Computed values

| Formula | Space group | System | Method | Remark | Result | expt. |
|---|---|---|---|---|---|---|
| SnZnSi$_2$O$_6$ | R3 | - | rev-vdW-DF2 | - | onset energy of strong light absorption (abs. coeff. 10/μm) 3.047 eV; spectral reflectance at 589 nm 13.26 %; index of refraction at 589 nm 2.145; extinction coefficient k at 589 nm 0.000; index of refraction at 193 nm 2.050; extinction coefficient k at 193 nm 0.789 | - |
| LaCu$_2$AsP | Fmm2 | - | DFT-LDA | doubtful: it includes the strain energy of another functional's geometry | energy per atom referenced to the Cmcm atomic arrangement -0.300 meV atom⁻¹ | - |
| Hf$_3$Zr$_2$N$_4$ | C2/m | under biaxial strain of +1.2% in the (001) plane | DFT (r2SCAN) | - | longest center-to-vertex distance in the N coordination polyhedron 2.364 Å; strain component in the direction normal to (001) -0.909 % | - |
| hcp Ru | P63/mmc | - | DFT (r2SCAN) | - | volume 13.5 Å^3/atom | volume 13.55 Å³/atom (diffraction) |